formula & space group & case & theory & remark & result & experiment \\
\hline
tetragonal ordered Cs$_{0.5}$Rb$_{0.5}$PbBr$_{3}$ & P4/mmm & - & TASK & - & theoretical smallest direct gap 3.072 eV & - \\
Pb4Sn3Te7 & R3m & - & r²SCAN & doubtful & mean electron mass 0.15 electron masses & - \\
tetragonal Cu1 Mg1 O2 & I4mm & - & HSE06+D3(BJ) & doubtful & energy of formation -1.37 eV per atom & - \\
orthorhombic Nb$_{3}$SnC & Cmcm & +3% biaxial strain in (100), no Poisson relaxation & r²SCAN & - & mean distance to the nearest neighbour 2.365 Å; shortest distance from Nb to its first shell of neighbours 2.200 Å; longest distance from Nb to its first shell of neighbours 2.246 Å & - \\
monoclinic PtPd$_{2}$NiGe$_{4}$ & Pm & - & PBEsol & - & density of states within about 0.2 eV of the Fermi level 0.287 states/eV per atom & - \\
tetragonal Sr$_{2}$Ag$_{2}$PtO$_{2}$Se$_{2}$ & I4/mmm & - & HSE06 & doubtful & theoretical smallest direct gap 0.545 eV & - \\
GdYSb2 & R-3m & on the lattice of GdYAs2 & r²SCAN & - & net moment 1.75 μB per atom & - \\
tetragonal Hf$_{4}$Ru$_{5}$In & P4/mmm & - & MACE-MPA-0 (machine-learned potential) & - & shear modulus (Hill average) 94.43 GPa; Young's modulus (Hill average) 242.5 GPa; elastic constant C11 346.9 GPa; elastic constant C12 120.3 GPa; elastic constant C13 108.6 GPa; elastic constant C33 318.4 GPa & - \\
C8H6N2O2Te4 & P-1 & at 1.5 GPa & rVV10 & - & density of states within about 0.4 eV of the Fermi level 0.085 states/eV per atom & - \\
cubic Mg$_{2}$Ni & Fm$\bar{3}$m & - & rVV10 & - & density of states within about 0.2 eV of the Fermi level 0.396 states/eV per atom; mean Fermi velocity 7.575 10⁵ m/s & - \\
tetragonal V$_{5}$Te$_{2}$ & I4/mmm & constrained to the V$_{5}$Se$_{2}$ lattice & HSE06+D3(BJ) & - & density of states within about 0.2 eV of the Fermi level 0.542 states/eV per atom & - \\
orthorhombic iron disilicide (FeSi$_{2}$) & Cmce & P = 4 GPa & PBEsol & - & volume 11.9 Å³ per atom & FeSi2 (Cmce) at ambient pressure: volume 12.54 Å³/atom (diffraction) \\
tetragonal Ni$_{6}$AgAu & P4/mmm & FM ordering & HSE06 & doubtful: the cell isn't fully relaxed & energy of formation 0.08 eV per atom & - \\
MoCr2InB4 & Pmmm & - & r²SCAN & - & density 7.443 g/cm³; mean distance to the nearest neighbour 2.019 Å; lattice constant a 2.982 Å; lattice constant b 3.024 Å; lattice constant c 8.859 Å; mean distance from the Mo site to its 12 nearest neighbours 2.356 Å & - \\
hexagonal lead(II) selenide (PbSe) & P6$_{3}$mc & - & BEEF-vdW & doubtful: it relaxed to a cell whose proportions differ from the given one's by over 8% & volume 36.6 Å³ per atom & PbSe (Fm-3m): volume 28.67 Å³/atom (298 K, diffraction) \\
tetragonal Fe$_{2}$CoNi$_{9}$ & P4/mmm & - & MACE-MPA-0 (machine-learned potential) & - & volume 11.1 Å³ per atom & - \\